We ran vdW-DF3-opt1 on Zr4CN3 (space group Amm2) and found that its density of states N(E) averaged over approximately EF ± 0.2 eV is 0.655 states/eV per atom.
When CdHfN2 (space group R-3m, No. 166) is calculated with DFT-PBEsol (remark: without LO-TO splitting), the highest optical phonon frequency at Γ is 602 cm-1.
We ran MACE-MPA-0 (machine-learned potential) on CdSnGeZnO4 (space group Pm, No. 6) (shear strain of +3% between the [010] and [001] directions) and found that its strain energy per atom is 0.710 meV/atom and its shear stress component is 0.467 GPa.
When Cd3Hg2Se5 (space group I-4m2, No. 119) (under uniaxial strain of +2% in the [100] direction) is calculated with MACE-MPA-0+D3(BJ) (machine-learned potential), the strain energy per atom is 1.051 meV/atom and the tension-positive uniaxial stress is 0.571 GPa.
We ran DFT-r2SCAN on BaPt2As (space group I-42d, No. 122) (under uniaxial strain of -3% in the [110] direction) and found that its a is 5.213 Å, its c lattice constant is 16.20 Å, its volumetric mass density is 9.101 g/cm3, its average nearest-neighbor distance is 2.668 Å, its shortest Ba nearest-neighbour distance is 3.441 Å and its maximum distance from Ba to its first-shell neighbors is 3.782 Å.
When Ti3Ru (space group Immm, No. 71) (with the lattice vectors of Zr3Ru) is calculated with DFT-HSE06, the calculated band gap is 0.0 eV.
When KAg2PS4 (space group I-42m, No. 121) is calculated with DFT-HSE06, the atomic volume is 23 Å^3/atom. In the lab, it shows a volume of 22.56 Å³/atom (diffraction).
We ran DFT-r2SCAN on MoNi (space group P4/nmm, No. 129) (with the lattice vectors of TaNi) (remark: without LO-TO splitting) and found that its highest optical phonon frequency at Γ is 176 cm-1.